Hf2IrPtCu2Al2 (P-4m2, tetragonal) was studied in HISS, where its calculated band gap equals 0.00 eV.
Within PET-MAD-S 1.6 (machine-learned potential), In2Al3As5 (indium aluminum arsenide) (I-4m2, tetragonal) (at 2 GPa) is found to have a lowest optical phonon frequency at Γ (imaginary shown as negative) of 48.36 cm^-1.
HfS2 (R-3m) was studied in HSE06+D3, where its calculated min. direct gap equals 2.952 eV.
Within vdW-DF2, NaI2 (C2/m) is found to have a calculated band gap of 1.43 eV.
lanthanum scandate (LaScO3) (P-6m2, hexagonal) was studied in GGA-PBEsol, where its volume per atom equals 18.3 Å^3/atom. Experimentally, LaScO3 (Pnma) has a volume of 13.31 Å³/atom (diffraction).
TiTaGe (titanium tantalum germanide) (I4/mmm, tetragonal) was studied in HSE12s, where its calculated band gap equals 0.00 eV.
RbBa2SbO (P4/mmm, tetragonal) was studied in GGA-PBEsol, where its E_f equals -1.47 eV per atom.
Within r²SCAN+rVV10, Sc2Zr2FeRuCo2 (I4mm, tetragonal) (+1.2% biaxial strain in the (001) plane) is found to have a calculated band gap of 0.00 eV.
W2CoCu intermetallic (Pmm2, orthorhombic) (on the lattice of W2CoPt) was studied in r2SCAN meta-GGA, where its density of states within about 0.2 eV of the Fermi energy equals 0.763 states/eV per atom, its Fermi velocity averaged over the Fermi surface equals 3.428 10⁵ m/s, its direction-averaged ω_p equals 4.636 eV and its ⟨ρλ⟩ (orientational average) equals 9.536 10⁻¹⁶ Ω m².
potassium tellurite (K2TeO3) (P321, trigonal) was studied in r²SCAN+D3(BJ), where its E_f equals -1.67 eV per atom.
Within SCAN+rVV10, KGdPo2 (P63/mmc, hexagonal) is found to have a net magnetic moment μ of 1.75 μ_B/atom.
Within AM05, PtPdNi4 intermetallic (F-43m, cubic) is found to have a density of states within about 0.4 eV of the Fermi energy of 1.697 states/eV per atom, a spin polarization near E_F of -53.36 % and a maximum spin magnetic moment on a single atom of 0.666 μ_B.
Within MACE-MPA-0 (machine-learned potential), WTi3Si2Ge2 (Pmmm, orthorhombic) (remark: without LO-TO splitting) is found to have a highest optical phonon frequency at Γ of 328 cm^-1.
Within PET-OMAD-S (machine-learned potential), β-PbO2 (P42/mnm) (+2.4% biaxial strain in the (100) plane, other dimensions held) is found to have a strain energy of 14.23 meV atom⁻¹ and an average of the two in-plane principal stresses (tension taken as positive) of 6.348 GPa.
Cs2ScAlTe4 (cesium scandium aluminum telluride) (C2, monoclinic) was studied in HSE06 hybrid DFT, where its calculated band gap equals 2.82 eV.
Nb2S5 (niobium sulfide) (P21/m, monoclinic) was studied in rVV10, where its E_f equals -0.88 eV per atom.
BaAg2Te2 (barium silver telluride) (P-3m1, trigonal) was studied in mBEEF, where its calculated min. direct gap equals 1.370 eV.
Within r2SCAN meta-GGA, Sc4TiO4 (scandium titanium oxide) (I4/m, tetragonal) is found to have a D_calc of 4.522 g/cm^3, a mean nearest-neighbour (NN) spacing of 2.182 Å, a unit-cell parameter a of 6.903 Å, a length of lattice vector c of 4.496 Å and a mean distance d_avg of the 6 nearest atoms from the O site of 2.208 Å.
Within HSE06 hybrid DFT, Ca2Ge (Fm-3m) is found to have a volume per atom of 31.1 Å^3/atom. In the lab, Ca2Ge (P63mc) shows a volume of 31.39 Å³/atom (diffraction).
AgMnO2 (silver manganese oxide) (C2/m, monoclinic) (-1% biaxial strain in the (100) plane) was studied in DFT-LDA (remark: not the ground state), where its net magnetic moment μ equals 0.98 μ_B/atom.
CaCu2Zn2 intermetallic (I4/mmm, tetragonal) was studied in HSE06 hybrid DFT, where its volume per atom equals 18.2 Å^3/atom.
Ba2PtAl2 intermetallic (R-3m, rhombohedral) was studied in r²SCAN+SOC, where its E_f equals -0.63 eV per atom.
Within PET-OMAD-S (machine-learned potential), RhSi2 (Fm-3m) (remark: without LO-TO splitting) is found to have a highest optical phonon frequency at Γ of 296 cm^-1.
Within r2SCAN meta-GGA, EuZnSi (europium zinc silicide) (P63/mmc, hexagonal) is found to have a volume per atom of 22.0 Å^3/atom. In the lab, it shows a volume of 23.02 Å³/atom (diffraction).
Within GGA-PBEsol, MoZrCrRu intermetallic (P4mm, tetragonal) (remark: without LO-TO splitting) is found to have a highest optical phonon frequency at Γ of 297 cm^-1.
Within optPBE-vdW, Ti3Mo2Cu intermetallic (P4/mmm, tetragonal) (remark: without LO-TO splitting) is found to have a highest optical phonon frequency at Γ of 277 cm^-1.
cesium auride oxide (Cs3AuO) (Pm-3m, cubic) was studied in BLYP+D3(BJ), where its E_f equals -0.96 eV per atom.
Ga4As2BiP (I-4, tetragonal) was studied in HSE06 hybrid DFT, where its electron effective mass equals 0.04 m_e.
Within GGA-PBEsol, Bi2Sb4O8Se (P-1, triclinic) (on the lattice of Bi2Sb4O8S) (remark: without LO-TO splitting) is found to have a highest optical phonon frequency at Γ of 653 cm^-1.
In3Al2As3Sb2 (R3m, rhombohedral) (-1.5% biaxial strain in the (10-10) plane) was studied in MACE-MPA-0 (machine-learned potential), where its strain energy equals 3.554 meV atom⁻¹ and its average of the two in-plane principal stresses (tension taken as positive) equals -1.292 GPa.
MoRh2Si (molybdenum rhodium silicide) (P4/mmm, tetragonal) was studied in GGA-PBEsol, where its density of states within about 0.4 eV of the Fermi energy equals 0.646 states/eV per atom and its Γ-point frequency of the computational cell's topmost phonon branch equals 386.3 cm^-1.
Gd2Si2O7 (C2/m) was studied in r2SCAN meta-GGA, where its maximum spin magnetic moment on a single atom equals 6.921 μ_B.